First-principles data

AuAlSnS₄ (space group I-4) by PBEsol => bulk modulus 37 GPa
BaNiZnCl₆ (space group P312) by LDA => largest spin moment on one atom 1.396 μB
NbRh (space group P4/mmm), -0.8% biaxial strain parallel to (100) by SCAN => volume 15.3 Å³/atom; vs measured: unstrained NbRh (P4/mmm): volume = 15.38 Å³/atom (diffraction)
Ru₂ZrGe (space group P4/mmm) by HSEsol => volume 14.7 Å³/atom
B2 VRu, +3% biaxial strain parallel to (110) by LDA => density of states within about 0.2 eV of the Fermi level 1.813 states/eV per atom, mean Fermi velocity 2.760 10⁵ m/s, energy relative to the unstrained cell 28.32 meV/atom, mean in-plane stress, positive in tension 10.62 GPa
BaPbBO₃Br (space group P3) by LDA => static dielectric constant 9.4
BaNbP₂O₈ (space group C2/m), +1.5% uniaxial deformation along [100] by PBEsol (remark: doubtful: a missing or small moment may come from starting with too little spin, or none) => density of states within about 0.4 eV of the Fermi level 0.521 states/eV per atom
ZnIn2Se4 (space group P-42m), -1% biaxial strain in the (001) plane by HSE06 => calculated band gap 1.86 eV; vs measured: unstrained ZnIn2Se4 (phase not stated): band gap = 1.82 eV (one of three discrepant reported values)
SrCaSb₄ (space group P-1), +0.5% biaxial strain parallel to (001) by r2SCAN+rVV10 => energy relative to the unstrained cell 0.417 meV/atom, mean in-plane stress, positive in tension 0.403 GPa
SnCdSe₂ (space group Pmmn) by LDA => formation energy -0.33 eV/atom
Hf3Ge3N8 (space group R-3m), +1.5% biaxial strain in the (11-20) plane by optB86b-vdW => calculated smallest direct gap 1.615 eV
B₂Cl₃I₃ (space group Pm), under 4.5 GPa by PET-OMat-S+D3(BJ) (machine-learned potential) => lowest optical phonon at the zone centre (negative if imaginary) 45.12 cm⁻¹